hexagonal Gd2O2S: theory against experiment

Volume: calculated: MACE-MPA-0 (machine-learned potential) 17.32 Å³/atom; SevenNet-0 (machine-learned potential) 17.4 Å³/atom; mBEEF 17.15 Å³/atom; CHGNet 0.3.0 (machine-learned potential) 17.39 Å³/atom; HISS 17.09 Å³/atom; r²SCAN 17.16 Å³/atom; GGA-PBE 17.34 Å³/atom; SevenNet-l3i5 (machine-learned potential) 17.37 Å³/atom; r2SCAN+rVV10 16.98 Å³/atom; HSE 17.15 Å³/atom; GGA-PBEsol 16.65 Å³/atom | experiment: 17.12 Å³/atom (diffraction); 17.15 Å³/atom (293 K, diffraction)
Lattice constant a: calculated: GGA-PBEsol 3.82 Å; GGA-PBE 3.868 Å | experiment: 3.851 Å (diffraction)
Lattice constant c: calculated: GGA-PBE 6.691 Å; GGA-PBEsol 6.596 Å | experiment: 6.665 Å (powder XRD); 6.664 Å (diffraction); 6.667 Å (hexagonal); 6.666 Å (293 K, diffraction)